Calculated properties

Calculations on Ag4Ga [I4/m] with r2SCAN meta-GGA yield an atomic volume of 17 A^3/atom.
Calculations on TiN with r2SCAN meta-GGA yield an atomic volume of 9 A^3/atom. Measurements on it find a volume of 9.49 Å³/atom (diffraction).
With r2SCAN meta-GGA, we obtain for Li2AgSn [F-43m] an atomic volume of 18 A^3/atom. In experiments on it, the volume is 17.58 Å³/atom (diffraction).
Calculations on Sc2Al3 [Fdd2] with r2SCAN meta-GGA yield an atomic volume of 19 A^3/atom.
Calculations on Cu5V2O10 [P21/c] with r2SCAN+U yield an atomic volume of 12 A^3/atom. As measured, it has a volume of 11.50 Å³/atom (diffraction).
With rev-vdW-DF2, we obtain for WRu4Ga3 [R-3m] an atomic volume of 14 A^3/atom.
Calculations on YRh2 [Fd-3m] with r2SCAN meta-GGA yield an atomic volume of 18 A^3/atom. In the lab, it shows a volume of 17.56 Å³/atom (diffraction).
With r2SCAN+rVV10, we obtain for beta-HfMo2O8 [C2/c] an atomic volume of 13 A^3/atom.